GaSe, nanosheet, bilayer, 180° twist, Se on top of Ga by PBE+D3(BJ) → a 3.776 Å, average nearest-neighbor distance 2.468 Å, vertical distance between the top and bottom atoms 12.84 Å, spacing d between monolayer centers in the bilayer 8.004 Å
PbTl2GeTe2, sheet, two layers, parallel, Te over Tl by PBE+D3(BJ) → a 4.458 Å, average nearest-neighbor distance 2.814 Å, vertical distance between the top and bottom atoms 21.58 Å, spacing d between monolayer centers in the bilayer 12.28 Å
Ga2TeSe, nanosheet, two monolayers in the same orientation, tellurium above selenium by PBE+D3(BJ) → a 3.929 Å, average nearest-neighbor distance 2.518 Å, vertical distance between the top and bottom atoms 13.78 Å, spacing d between monolayer centers in the bilayer 8.861 Å
hcp Co (space group P63/mmc) by GGA-PBEsol → a 2.454 Å, length of lattice vector c 3.961 Å, density 9.471 g/cm³, average nearest-neighbor distance 2.435 Å, average distance d_avg from Co to the 12 nearest atoms 2.445 Å; vs experiment: a = 2.51 Å (hcp, 298 K), density = 8.9 g/cm³ (hexagonal, 298 K)
AgTaO3 (space group R-3c) by r²SCAN → a 5.525 Å, length of lattice vector c 13.79 Å, density 9.205 g/cm³, average nearest-neighbor distance 2.081 Å, average distance d_avg from Ta to the 6 nearest atoms 1.993 Å; vs experiment: AgTaO3 (perovskite type): density = 9.244 g/cm³ (X-ray cell volume)
MoSSe, nanosheet by PBE+D3(BJ) → a 3.216 Å, average nearest-neighbor distance 2.447 Å, vertical distance between the top and bottom atoms 3.245 Å
ZrS2, nanosheet by PBE+D3(BJ) → a 3.642 Å, average nearest-neighbor distance 2.559 Å, vertical distance between the top and bottom atoms 2.917 Å
ScVAl2Sb2 (space group F222, no. 22) by GGA-PBEsol → a 5.311 Å, cell length b 9.049 Å, length of lattice vector c 9.285 Å, density 5.856 g/cm³, average nearest-neighbor distance 2.764 Å, average distance d_avg from Sc to the 10 nearest atoms 2.924 Å
SnMgGe2N4 (space group Cm) by r²SCAN → a 8.960 Å, cell length b 5.598 Å, length of lattice vector c 5.119 Å, density 5.318 g/cm³, average nearest-neighbor distance 1.909 Å, conventional unit cell angle β 123.1 degrees
BiSbSTe2, sheet, two layers, turned 180°, Te over Sb by PBE+D3(BJ) → a 4.175 Å, average nearest-neighbor distance 2.962 Å, vertical distance between the top and bottom atoms 16.85 Å, spacing d between monolayer centers in the bilayer 9.890 Å
half-Heusler GdPtBi by GGA-PBE → a 6.789 Å, density 11.91 g/cm³, average nearest-neighbor distance 2.940 Å, average distance d_avg from Gd to the 4 nearest atoms 2.940 Å; vs experiment: a = 6.684 Å (single crystal, powder X-ray diffraction)
Ti4CN (space group I-4m2, no. 119) by GGA-PBEsol → a 4.159 Å, length of lattice vector c 8.804 Å, density 4.744 g/cm³, average nearest-neighbor distance 2.057 Å, average distance d_avg from Ti to the 3 nearest atoms 2.075 Å
C, nanosheet, bilayer, 0° twist, C at the hollow site by rVV10 → a 2.471 Å, average nearest-neighbor distance 1.427 Å, vertical distance between the top and bottom atoms 3.414 Å, spacing d between monolayer centers in the bilayer 3.414 Å
FeCoB2 (space group Pmn2_1, no. 31) by GGA-PBE → a 2.991 Å, cell length b 5.314 Å, length of lattice vector c 3.960 Å, density 7.196 g/cm³, average nearest-neighbor distance 1.960 Å, average distance d_avg from Co to the 7 nearest atoms 2.112 Å
Sb2SeTe2, nanosheet, two monolayers in the same orientation, selenium above antimony by PBE+D3(BJ) → a 4.161 Å, average nearest-neighbor distance 2.948 Å, vertical distance between the top and bottom atoms 17.44 Å, spacing d between monolayer centers in the bilayer 10.16 Å
BiSbSe2Te, nanosheet, bilayer, 180° twist, Se on top of Te by PBE+D3(BJ) → a 4.148 Å, average nearest-neighbor distance 2.901 Å, vertical distance between the top and bottom atoms 17.06 Å, spacing d between monolayer centers in the bilayer 9.816 Å